Simulation summary

* MoPd8 (space group I4/mmm, no. 139), +1.5% biaxial strain in the (001) plane, other dimensions held: r²SCAN (remark: doubtful: the average over energy may be far from the value at the Fermi level itself, and can even change the other way) D(E) averaged from about 0.2 eV below to about 0.2 eV above EF 0.830 states/eV per atom
* TaRh (space group Pm-3m, no. 221), on the lattice of ScRh: PBEsol D(E) averaged from about 0.2 eV below to about 0.2 eV above EF 1.451 states/eV per atom, Fermi-surface average of vF 4.262 10⁵ m/s
* Sn6CuTe2 (space group P-62m): r2SCAN+SOC D(E) averaged from about 0.2 eV below to about 0.2 eV above EF 0.468 states/eV per atom
* MnP-type PdSi (space group Pnma): HSE06 D(E) averaged from about 0.2 eV below to about 0.2 eV above EF 0.189 states/eV per atom
* Zr2NbRh2 (space group Immm, no. 71): HISS D(E) averaged from about 0.2 eV below to about 0.2 eV above EF 0.626 states/eV per atom, Hill-averaged shear modulus GH 43.20 GPa, VRH Young's modulus 119.9 GPa, polycrystalline Poisson's ratio ν (Hill average) 0.388, longitudinal acoustic velocity (polycrystalline average) 5.244 km s⁻¹, transverse wave speed cT in a polycrystalline solid 2.245 km s⁻¹
* IrSi (space group P21/c), +2.4% biaxial strain in the (001) plane, other dimensions held: r2SCAN+SOC D(E) averaged from about 0.2 eV below to about 0.2 eV above EF 0.096 states/eV per atom
* Nd2CuO4 (space group I4/mmm, no. 139): PBEsol D(E) averaged from about 0.2 eV below to about 0.2 eV above EF 1.686 states/eV per atom, spin polarization near the Fermi level 95.46 %, largest local spin magnetic moment μ_spin 2.750 Bohr magnetons; vs measured: ordered moment 1.3 μB (for Nd, roughly, at 0.4 K, by neutron scattering, on a single crystal)
* hcp Al (space group P63/mmc), at 5 GPa: PBEsol D(E) averaged from about 0.2 eV below to about 0.2 eV above EF 0.408 states/eV per atom, Fermi-surface average of vF 14.47 10⁵ m/s, ΔH relative to BCC -73.89 meV/atom
* Ag4SeO5 (space group I4/m, no. 87): SG4 D(E) averaged from about 0.2 eV below to about 0.2 eV above EF 0.411 states/eV per atom
* BaZn2Si (space group R3m, no. 160): BEEF-vdW D(E) averaged from about 0.2 eV below to about 0.2 eV above EF 0.476 states/eV per atom, Fermi-surface average of vF 3.641 10⁵ m/s
* WAlO4 (space group Cmmm, no. 65): HSE06 D(E) averaged from about 0.2 eV below to about 0.2 eV above EF 0.048 states/eV per atom
* ZrI2 (space group P-3m1, no. 164): LDA D(E) averaged from about 0.2 eV below to about 0.2 eV above EF 0.602 states/eV per atom, Fermi-surface average of vF 3.114 10⁵ m/s
* V4Nb4Mo (space group I4/mmm, no. 139): r²SCAN D(E) averaged from about 0.2 eV below to about 0.2 eV above EF 1.374 states/eV per atom
* Ta2S5 (space group Cmmm, no. 65): LDA D(E) averaged from about 0.2 eV below to about 0.2 eV above EF 0.571 states/eV per atom
* Cr3Au (space group Cmmm, no. 65): r²SCAN (remark: not the ground state; doubtful) D(E) averaged from about 0.2 eV below to about 0.2 eV above EF 0.866 states/eV per atom, Fermi-surface average of vF 3.403 10⁵ m/s
* alpha-WB (space group I4_1/amd, no. 141): r²SCAN D(E) averaged from about 0.2 eV below to about 0.2 eV above EF 0.280 states/eV per atom